Computed values

Compound & Space group & Case & measured & Method & Remark & Average volume per atom [Å³/atom] \\
\hline
HfCo₂Ga & Pm3̄m, cubic & - & - & DFT-LDA & doubtful & 12.9 \\
Ag₂HgGeSOTe₂ & P1, triclinic & (001) biaxial strain, ε = +0.5% & - & r2SCAN meta-GGA & doubtful: it relaxed to a cell whose proportions differ from the given one's by over 8% & 24.5 \\
Pt₄Co₄Ga & I4/mmm, tetragonal & - & - & r2SCAN meta-GGA & - & 13.4 \\
MgIn₂SnO₆ & P6̄m2, hexagonal & - & - & MACE-MPA-0 (machine-learned potential) & - & 13.2 \\
Ti₄MoCu₃ & P4/mmm, tetragonal & -2.4% uniaxial strain parallel to [100] & - & MACE-MPA-0 (machine-learned potential) & - & 14.9 \\
CaLu₂TiP₄ & P2/m, monoclinic & - & - & GGA-PBEsol & - & 19.4 \\
Cr₃S₄ & R3̄, rhombohedral & - & Cr3S4 (C2/m): volume 15.71 Å³/atom (diffraction) & SevenNet-0 (machine-learned potential) & - & 17.8 \\
AgAu4PdSn2 & Pm & Pm order with 56% unlike pairs & - & SevenNet-l3i5 (machine-learned potential) & - & 19.4 \\
Mg₂CrN₃ & C2/c, monoclinic & - & - & SOGGA & - & 10.9 \\
Hf₂GaC & R3m, rhombohedral & - & - & r2SCAN meta-GGA & - & 16.3 \\
ordered Cd₀.₂₅Hg₀.₇₅Te & I4̄2m, tetragonal & - & - & Stillinger-Weber (force field) & - & 33.8 \\
Co2PtPd & P4/mmm & no spin & - & DFT-LDA & - & 12.1 \\
Hf2ZrSnS8 & P1 & Cm order & - & r²SCAN+D3(BJ) & - & 22.6 \\
Re3Ir & Pm-3m & - & - & GGA-PBEsol & - & 14.4 \\
MgZnO2 & Pmmn & - & - & r2SCAN meta-GGA & - & 9.5 \\
ZnS (zinc sulfide) & P3m1, trigonal & under 4 GPa & ZnS (4-layer polytype, P63mc) at ambient pressure: volume 19.81 Å³/atom (diffraction) & r²SCAN+D3(BJ)-ATM & - & 18.5 \\